iota-phase Ce7O12 by r²SCAN+rVV10 → largest site-resolved magnetic moment 0.57 μB, magnetic polarization J 0.16 T, magnitude of the spin polarisation of the Fermi-level density of states 100 %, energy change from FM to the most stable non-FM ordering 5 meV per magnetic atom
Mn-Al compound Mn3Al5 in I4/mmm by DFT-r2SCAN → largest site-resolved magnetic moment 3.16 μB, magnetic polarization J 0.29 T, magnitude of the spin polarisation of the Fermi-level density of states 24 %, energy change from FM to the most stable non-FM ordering -41 meV per magnetic atom
radium chromium selenide Ra3Cr2Se6 in R-3c by DFT-r2SCAN → largest site-resolved magnetic moment 2.99 μB, magnetic polarization J 0.00 T, energy change from FM to the most stable non-FM ordering -8 meV per magnetic atom
TbBi in Pm-3m by r²SCAN+rVV10 (remark: 4f moments left out; the magnetic order is undecided) → largest site-resolved magnetic moment 0.06 μB, magnetic polarization J 0.02 T, magnitude of the spin polarisation of the Fermi-level density of states 29 %, energy change from FM to the most stable non-FM ordering 1 meV per magnetic atom; vs experiment: TbBi (Fm-3m): ordered moment 7.9 μB (for Tb, 4.2 K)
KNaEuNbO5 in P4/nmm by DFT-r2SCAN (remark: the magnetic order is undecided) → largest site-resolved magnetic moment 6.04 μB, magnetic polarization J 0.53 T, energy change from FM to the most stable non-FM ordering -4 meV per magnetic atom
AlTa2O6 in P42/mnm by r²SCANh → largest site-resolved magnetic moment 0.19 μB, magnetic polarization J 0.00 T, energy change from FM to the most stable non-FM ordering -8 meV per magnetic atom
calcium ferrite (CaFe2O4) by r²SCAN+U → largest site-resolved magnetic moment 3.97 μB, magnetic polarization J 0.00 T, energy change from FM to the most stable non-FM ordering -96 meV per magnetic atom; vs experiment: ordered moment 4 μB (for Fe, 4.2 K)
CuNi3O6 in P-1 by DFT-r2SCAN (remark: the magnetic order is undecided) → largest site-resolved magnetic moment 0.79 μB, magnetic polarization J 0.11 T, magnitude of the spin polarisation of the Fermi-level density of states 100 %
murchisite (Cr5S6) in P-31c by DFT-r2SCAN → largest site-resolved magnetic moment 3.41 μB, magnetic polarization J 0.22 T, magnitude of the spin polarisation of the Fermi-level density of states 13 %, energy change from FM to the most stable non-FM ordering -34 meV per magnetic atom; vs experiment: ordered moment 2.75 μB (for Cr, 4.2 K, Cr IV site), saturation moment per atom 0.05 μB (ordered NiAs type, maximum value, in ferrimagnetic state above 158 K)
titanium manganese antimonide TiMnSb in P4/nmm by DFT-r2SCAN → largest site-resolved magnetic moment 3.54 μB, magnetic polarization J 0.00 T, magnitude of the spin polarisation of the Fermi-level density of states 0.00 %, energy change from FM to the most stable non-FM ordering -23 meV per magnetic atom
Sc-Ta-Co compound Sc2TaCo3 in P-3m1 by r²SCAN+rVV10 → largest site-resolved magnetic moment 1.28 μB, magnetic polarization J 0.28 T, magnitude of the spin polarisation of the Fermi-level density of states 67 %, energy change from FM to the most stable non-FM ordering 84 meV per magnetic atom
Sc-Co-Cu compound Sc8CoCu2 in C2/m by DFT-r2SCAN → largest site-resolved magnetic moment 1.14 μB, magnetic polarization J 0.04 T, magnitude of the spin polarisation of the Fermi-level density of states 56 %, energy change from FM to the most stable non-FM ordering 15 meV per magnetic atom
calcium tin oxide Ca5Sn3O in I4/mcm by DFT-r2SCAN (remark: the magnetic order is undecided) → largest site-resolved magnetic moment 0.06 μB, magnetic polarization J 0.02 T, magnitude of the spin polarisation of the Fermi-level density of states 28 %, energy change from FM to the most stable non-FM ordering 1 meV per magnetic atom
Heusler Co2FeSi by DFT-r2SCAN → largest site-resolved magnetic moment 3.10 μB, magnetic polarization J 1.59 T, magnitude of the spin polarisation of the Fermi-level density of states 70 %; vs experiment: ordered moment 2.6 μB (L2_1 full Heusler, for Fe, 300 K, XMCD at L2), saturation magnetisation 1.508 T (L21)
Sc-Fe-Al compound Sc2Fe3Al in P6_3/mmc by DFT-r2SCAN → largest site-resolved magnetic moment 2.42 μB, magnetic polarization J 0.00 T, magnitude of the spin polarisation of the Fermi-level density of states 0.00 %, energy change from FM to the most stable non-FM ordering -22 meV per magnetic atom
AgCrF6 in P-1 by r²SCAN+U → largest site-resolved magnetic moment 1.57 μB, magnetic polarization J 0.11 T, energy change from FM to the most stable non-FM ordering -58 meV per magnetic atom
ilmenite-type MnGeO3 in R-3 by DFT-r2SCAN → largest site-resolved magnetic moment 4.11 μB, magnetic polarization J 0.00 T, energy change from FM to the most stable non-FM ordering -57 meV per magnetic atom; vs experiment: ordered moment 4.6 μB (for Mn, 4.2 K, time-of-flight neutron powder diffraction)
ScCrAsO6 in Cc by r²SCAN+U → largest site-resolved magnetic moment 1.70 μB, magnetic polarization J 0.25 T, energy change from FM to the most stable non-FM ordering 2 meV per magnetic atom
SrCaCu2O4 in P4/mmm by r²SCAN+U → largest site-resolved magnetic moment 0.54 μB, magnetic polarization J 0.00 T, energy change from FM to the most stable non-FM ordering -137 meV per magnetic atom
sodium copper iron oxide Na2CuFeO4 in P2/m by r²SCAN+U → largest site-resolved magnetic moment 4.01 μB, magnetic polarization J 0.00 T, energy change from FM to the most stable non-FM ordering -2 meV per magnetic atom
Ti2Si2O7 in C2/m by DFT-HSE06 → largest site-resolved magnetic moment 0.71 μB, magnetic polarization J 0.00 T, energy change from FM to the most stable non-FM ordering -6 meV per magnetic atom
Y-Mn-Co compound Y2Mn5Co12 in R3m by DFT-r2SCAN → largest site-resolved magnetic moment 3.52 μB, magnetic polarization J 1.67 T, magnitude of the spin polarisation of the Fermi-level density of states 52 %, energy change from FM to the most stable non-FM ordering 11 meV per magnetic atom
Cd3Ni3Sb4O16 in P2_1/c by r²SCAN+U (remark: the magnetic order is undecided) → largest site-resolved magnetic moment 1.68 μB, magnetic polarization J 0.07 T, energy change from FM to the most stable non-FM ordering -19 meV per magnetic atom
lanthanum iron silicide LaFeSi in P4/nmm by r²SCAN+rVV10 → largest site-resolved magnetic moment 2.39 μB, magnetic polarization J 0.00 T, magnitude of the spin polarisation of the Fermi-level density of states 0.00 %, energy change from FM to the most stable non-FM ordering -145 meV per magnetic atom
iron aluminum carbide Fe3AlC in R-3m by DFT-r2SCAN → largest site-resolved magnetic moment 2.13 μB, magnetic polarization J 0.00 T, magnitude of the spin polarisation of the Fermi-level density of states 0.00 %, energy change from FM to the most stable non-FM ordering -82 meV per magnetic atom
Fe-Zn compound Fe4Zn5 in I4/mmm by DFT-r2SCAN → largest site-resolved magnetic moment 2.80 μB, magnetic polarization J 1.07 T, magnitude of the spin polarisation of the Fermi-level density of states 30 %, energy change from FM to the most stable non-FM ordering 15 meV per magnetic atom
Li-Sr-Al compound Li5Sr2Al5 in Pmmm by r²SCAN+rVV10 (remark: the magnetic order is undecided) → largest site-resolved magnetic moment 0.05 μB, magnetic polarization J 0.00 T, magnitude of the spin polarisation of the Fermi-level density of states 0.00 %, energy change from FM to the most stable non-FM ordering -1 meV per magnetic atom
NiMnO2F2 in Cmmm by r²SCAN+U (remark: the magnetic order is undecided) → largest site-resolved magnetic moment 2.64 μB, magnetic polarization J 0.96 T, energy change from FM to the most stable non-FM ordering 0.0 meV per magnetic atom
Gd3CuO6 in R-3 by r²SCAN+U (remark: the magnetic order is undecided) → largest site-resolved magnetic moment 6.83 μB, magnetic polarization J 1.59 T, energy change from FM to the most stable non-FM ordering -12 meV per magnetic atom
Y3SiN in P4/mbm by DFT-PBEsol → largest site-resolved magnetic moment 0.05 μB, magnetic polarization J 0.05 T, magnitude of the spin polarisation of the Fermi-level density of states 7 %
U-Al compound UAl in Pmma by DFT-r2SCAN → largest site-resolved magnetic moment 0.90 μB, magnetic polarization J 0.00 T, magnitude of the spin polarisation of the Fermi-level density of states 0.00 %, energy change from FM to the most stable non-FM ordering -24 meV per magnetic atom
Mn-Fe-Co compound Mn3FeCo4 in P4/mmm by DFT-r2SCAN → largest site-resolved magnetic moment 3.13 μB, magnetic polarization J 2.17 T, magnitude of the spin polarisation of the Fermi-level density of states 79 %, energy change from FM to the most stable non-FM ordering 86 meV per magnetic atom